DFT results

InB$_{3}$N$_{4}$ (P$\bar{4}$3m), +0.75% biaxial strain parallel to (001) by PBEsol+D3 => average electron effective mass 0.91 m₀
cristobalite-type BPO4 (I-4), +2% biaxial strain in the (100) plane by PBEsol+D3 => average electron effective mass 1.22 m₀
rock-salt BaTe (Fm-3m), +2% biaxial strain in the (110) plane by PBEsol (remark: doubtful) => average electron effective mass 0.35 m₀
Li$_{4}$HI$_{3}$ (Pm$\bar{3}$m) by PBEsol => average electron effective mass 0.50 m₀
rock-salt SrO (Fm-3m), +1% biaxial strain in the (111) plane, other dimensions held by PBEsol+D3 => average electron effective mass 0.49 m₀ [experiment: unstrained SrO (Fm-3m): electron mass = 0.77 m_e (polaron, Hall mobility)]
MgZnO$_{2}$ (P$\bar{4}$m2), -0.8% biaxial strain parallel to (100) by PBEsol => average electron effective mass 0.26 m₀
Li$_{8}$TeO$_{3}$ (Pm$\bar{3}$m) by LDA => average electron effective mass 0.54 m₀
3C-SiC (F$\bar{4}$3m), uniaxial strain ∥ [110]: -1% by rSCAN => average electron effective mass 0.29 m₀ [experiment: unstrained SiC (zincblende, F-43m): electron mass = 0.31 m_e]
MgBeSe$_{2}$ (P3m1) by LDA => average electron effective mass 0.21 m₀
half-Heusler TiNiSn (F$\bar{4}$3m) by PBE => average electron effective mass 0.76 m₀ [experiment: electron mass = 1.9 m_e (half-Heusler, polycrystal, 1.3e+19 carriers per cm³, 298 K, density-of-states, derived from Seebeck coefficient and carrier density, minor Ti6Sn5 and Sn phases, Seebeck and Hall)]
CuAu-ordered InGaP$_{2}$ (P$\bar{4}$m2), +2% biaxial strain parallel to (001) by LDA => average electron effective mass 0.08 m₀ [experiment: InGaP2 (alloy, F-43m): electron mass = 0.092 m_e (film, optically detected cyclotron resonance)]
HfNiGe (F$\bar{4}$3m) by MS2 => average electron effective mass 0.61 m₀
wurtzite BeS by GLLB-SC => average electron effective mass 0.43 m₀
Mg2SiO4 (Fd-3m) by PBE+D3 => average electron effective mass 0.39 m₀
Na3As-type Li$_{3}$P, +2% biaxial strain parallel to (11$\bar{2}$0) by r2SCAN => average electron effective mass 0.32 m₀
Mg$_{3}$CdTe$_{4}$ (P$\bar{4}$3m) by PBE+D3 => average electron effective mass 0.16 m₀
zinc blende InP, -1% biaxial strain parallel to (111) by PW91 => average electron effective mass 0.04 m₀ [experiment: unstrained InP (zincblende, F-43m): electron mass = 0.08 m_e (298 K)]
MgZn2O3 (I-4m2), +4.5% uniaxial strain along [001] by PBEsol => average electron effective mass 0.22 m₀
cubic BaCl$_{2}$, external pressure of 2 GPa by PBEsol+D3 => average electron effective mass 0.37 m₀
InAlN$_{2}$ (R3m), -1.6% biaxial strain parallel to (0001) by PBEsol => average electron effective mass 0.13 m₀
scheelite-type BaMoO$_{4}$ (I4$_{1}$/a), external pressure of 3 GPa by LDA (remark: doubtful) => average electron effective mass 1.59 m₀
K$_{4}$ZnAs$_{2}$ (R$\bar{3}$m), external pressure of 0.5 GPa by PBEsol => average electron effective mass 0.24 m₀
rock-salt SrS (Fm-3m), +1% uniaxial strain along [001], other dimensions held by LAK (remark: doubtful) => average electron effective mass 0.44 m₀
wurtzite ZnO (P63mc), -1% biaxial strain in the (0001) plane by AM05 => average electron effective mass 0.15 m₀ [experiment: unstrained ZnO (wurtzite, P63mc): electron mass = 0.28 m_e (isotropic)]